Simulation summary

DFT (r2SCAN) run on yttrium polyphosphate (P2_1/m, monoclinic) finished: volume = 14.4 Å³ per atom [measured: volume = 14.33 Å³/atom (diffraction)]
r²SCAN+rVV10 run on copper antimony diselenide (R3m, rhombohedral) finished: volume = 23.3 Å³ per atom